crystal & space group & system & theory & calculated energy gap [eV] & expt. \\
\hline
α-PbO2-type SnO₂ & Pbcn, No. 60 & shear strain of +5.4% between the [010] and [100] directions & PBEsol & 1.2 & SnO2 (Pbcn): band gap 3.74 eV (film, optical transmission) \\
Zn3AsBr2Cl & Pm & - & PBEsol & 1.1 & - \\
ordered SrLuCuSe₁.₅S₁.₅ & Cm, No. 8 & - & PBEsol & 1.0 & - \\
Ba₂SrAg & P4mm, No. 99 & - & HSEsol+SOC & 0.0 & - \\
MgHg4Se2Te3 & R3m & - & HSE06 & 0.0 & - \\
33R-SiC & R3m & -1% biaxial strain in the (11-20) plane & HSE06 & 2.8 & unstrained SiC (33R, R3m): band gap 3.0 eV \\
Mg2Pt3As & R-3m & on the lattice of Mg2Ni3As & MS-PBEl & 0.0 & - \\
MnZn₂CoSe₄ & P4̄2m, No. 111 & uniaxial strain ε = +0.75% along [001] & SCAN & 0.6 & - \\
Pb₄CdTe₅ & I4/mmm, No. 139 & - & PBEsol & 0.2 & - \\
AgZn₃InS₅ & P1, No. 1 & 4 GPa & DSH & 3.1 & - \\
Ag₂AuTlTiSe₄ & P4̄2m, No. 111 & - & LDA & 0.8 & - \\
LaPO4 & I41/a & - & DD-RSH-CAM & 8.9 & LaPO4 (P21/c): band gap 8.7 eV \\